Computed values

## Ag2HgSe2 (P21/c)
optB86b-vdW results
computed energy band gap: 0.06 eV

## gadolinium antimonide (Gd5Sb3) (P6_3/mcm)
r²SCAN+rVV10 results
computed energy band gap: 0.00 eV

## bismuth copper oxide (BiCuO2) (P2_1/m)
vdW-DF3-opt2 results
computed energy band gap: 0.80 eV

## Hg8Mg8SSe31Zn16 (Cm)
HSEsol results
computed energy band gap: 1.91 eV

## AsSTi2 (P-6m2)
r²SCAN results
computed energy band gap: 0.00 eV

## Ba2In2O5 (P21/c)
HSE results
computed energy band gap: 3.40 eV
experiment: Ba2In2O5 (Ima2): optical gap 2.94 eV (at an unstated temperature, by diffuse reflectance spectroscopy, on a polycrystal)

## 3R-copper gallium oxide
HSE results
computed energy band gap: 2.43 eV
experiment: band gap 2.55 eV (powder, optical absorption)

## barium vanadium molybdenum oxide (Ba24VMo7O48) (P1)
HSE results
computed energy band gap: 2.35 eV

## barium lutetium oxide (Ba3Lu4O9) (R3)
HSE results
computed energy band gap: 5.07 eV
experiment: band gap 5.64 eV (powder, diffuse reflectance)

## titanium ruthenium oxide (Ti3RuO8) (Immm)
HSE results
computed energy band gap: 1.79 eV

## zinc indium gallium oxide (Zn2InGaO5) (P6_3/mmc)
HSE results
computed energy band gap: 3.06 eV
experiment: band gap 3.23 eV (powder, optical gap)

## barium thorium sulfide (Ba2ThS4) (I-42d)
r²SCAN results
computed energy band gap: 2.28 eV